DFT results

r²SCAN gives Sc4Pt [I4/m, #87] a minimum scandium–platinum bond distance d_min of 2.81 Å.
r²SCAN predicts that Ba2Au5Ga5 [Amm2, #38] has a D(EF) with spin-orbit interaction of 0.27 per eV per atom.
r²SCAN gives Na3B6O10Cl [P2_12_12_1, #19] a bandgap (r2SCAN, SOC not included) of 5.90 eV.
r²SCAN predicts that Sr2Au4InSi3 [P-4m2] has a minimum gold–silicon bond distance d_min of 2.45 Å, a minimum gold–indium bond distance d_min of 2.73 Å and a minimum strontium–gold bond distance d_min of 3.35 Å.
r²SCAN+rVV10 gives cesium hexachlorocerate(IV) [Fm-3m, #225] a calculated minimum direct band gap of 1.97 eV.
r²SCAN gives Sc2InS4 [Fd-3m] a Fermi-level DOS projected onto Sc 3d orbitals (per eV per Sc atom) of 0.75, a Fermi-level DOS projected onto In 5s orbitals (per eV per In atom) of 0.67, a Fermi-level DOS projected onto In 5p orbitals (per eV per In atom) of 0.12 and a Fermi-level DOS projected onto S 3p orbitals (per eV per S atom) of 0.097.
r²SCAN gives TiNbMoAl [P4mm, #99] a bulk elastic modulus of 162 GPa.
r²SCAN gives MnPd6Sn [P4/mmm, #123] a heat of formation of -0.42 eV/atom.
r²SCAN+rVV10 predicts that C4H6N2O [C2/c, #15] has a V/N of 8.7 Å^3/atom. As measured, C4H6N2O (C2/c) has a volume of 9.17 Å³/atom (100 K, diffraction).
r²SCAN gives Zr5AuIn4 [P4/mmm, #123] a plasma frequency of 4.02 eV, a Fermi velocity vF (rms) of 5.01 ×10⁵ m/s, a ρλ of 16.2 ×10⁻¹⁶ Ω m², a minimum plasma frequency of 2.75 eV, an ωp,max of 4.52 eV and a resistivity scaling figure of merit ρλ for the best axis of 12.9 ×10⁻¹⁶ Ω m².
r²SCAN predicts that Ca4PtN [C2/c, #15] has a Vzz at the N nucleus of -0.76 ×10²¹ V/m², an EFG asymmetry parameter η at the N site of 0.50, an absolute value of eQV_zz/h at the nitrogen nucleus of 0.377 MHz and a highest-frequency N NQR line of 0.330 MHz.
r²SCAN+rVV10 gives Ba2CaYSe4 [P2/m, #10] a Fermi-level DOS projected onto Ba 5d orbitals (per eV per Ba atom) of 0.46, a Fermi-level DOS projected onto Ca 3d orbitals (per eV per Ca atom) of 0.16, a Fermi-level DOS projected onto Y 4d orbitals (per eV per Y atom) of 0.65 and a Fermi-level DOS projected onto Se 4p orbitals (per eV per Se atom) of 0.033.
r²SCAN+rVV10 predicts that AgAl2Te3I [Cm, #8] has a V/N of 32.8 Å^3/atom.
r²SCAN predicts that BaSr2Si3O9 [P-1, #2] has a mean Bader charge on barium atoms of 1.65 e, a mean Bader charge on strontium atoms of 1.67 e, a mean Bader charge on silicon atoms of 3.30 e and a mean Bader charge on oxygen atoms of -1.65 e.
r²SCAN predicts that ZrCuGe [P4/nmm, #129] has an elastic stiffness C11 of 239 GPa, an elastic stiffness C12 of 92.5 GPa, an elastic stiffness C13 of 98.8 GPa, an elastic stiffness C33 of 240 GPa, an elastic stiffness C44 of 81.0 GPa and an elastic stiffness C66 of 121 GPa.
r²SCAN+U gives Mn2O3 [R-3] a heat of formation of -1.99 eV/atom. As measured, Mn2O3 (phase not stated) has a formation enthalpy of -971 kJ/mol, or -2.01 eV/atom (298 K).
r²SCAN+rVV10 gives C14H14Cl2Zr [C2/c, #15] a convex hull distance ΔE_hull of 157 meV atom⁻¹, an E_coh per atom of 5.02 eV/atom and a ρ_calc of 1.76 g/cm3.
r²SCAN gives Er5Au2Sb [I4/mcm, #140] a minimum erbium–gold bond distance d_min of 2.96 Å and a minimum erbium–antimony bond distance d_min of 3.21 Å.
r²SCAN gives Fe5Ni [Cmmm, #65] a heat of formation of -0.04 eV/atom.
r²SCAN+rVV10 gives Tl2GeCl4 [I4/mmm, #139] a convex hull distance ΔE_hull of 64 meV atom⁻¹, an E_coh per atom of 3.07 eV/atom, a ρ_calc of 5.01 g/cm3 and a formation energy E_f calculated with spin–orbit coupling (SOC) of -1.015 eV/atom.
r²SCAN predicts that zinc orthotellurate [C2/c, #15] has a mean Bader charge on zinc atoms of 1.37 e, a mean Bader charge on tellurium atoms of 3.43 e and a mean Bader charge on oxygen atoms of -1.26 e.
r²SCAN+U+rVV10 predicts that C12H24Ca2N6NiO24 [P-1, #2] has a magnetic polarization J of 0.036 T.
HSE06 predicts that Gd3RuO7 [Cmcm, #63] has a calculated minimum direct band gap of 2.34 eV.
r²SCAN gives Ir2AgZn3 [Cmmm, #65] an elastic stiffness C11 of 305 GPa, an elastic stiffness C12 of 95.9 GPa, an elastic stiffness C13 of 160 GPa, an elastic stiffness C22 of 275 GPa, an elastic stiffness C23 of 157 GPa and an elastic stiffness C33 of 246 GPa.
r²SCAN gives Pd7Al3 [C2/m] an elastic stiffness C46 of -5.5 GPa.
r²SCAN predicts that TcAlSi [P4/nmm, #129] has a minimum technetium–silicon bond distance d_min of 2.52 Å and a minimum aluminum–silicon bond distance d_min of 2.62 Å.
r²SCAN+rVV10 gives RbLiCrTe3 [P2_1/m, #11] a V/N of 29.4 Å^3/atom.
r²SCAN predicts that Ta2Cr4Zn3N3 [C2/c, #15] has a plasma frequency of 1.54 eV, a Fermi velocity vF (rms) of 1.64 ×10⁵ m/s, a ρλ of 36.3 ×10⁻¹⁶ Ω m², a minimum plasma frequency of 0.92 eV, an ωp,max of 1.83 eV and a resistivity scaling figure of merit ρλ for the best axis of 26.1 ×10⁻¹⁶ Ω m².
r²SCAN predicts that Ca2Pd5Ge2 [P4/mmm, #123] has a heat of formation of -0.71 eV/atom.
r²SCAN+rVV10 gives C16H12B2Mn2O6 [P2_1/c, #14] a heat of formation of -0.29 eV/atom.
r²SCAN gives Ti4Mn3Au [P4/mmm] an interband part of Im ε(ω) at a photon energy of 3 eV of 20 and an interband part of Im ε(ω) at a photon energy of 5 eV of 9.2.
r²SCAN+rVV10 gives CuPuBr5 [C2/c, #15] a V/N of 33.0 Å^3/atom.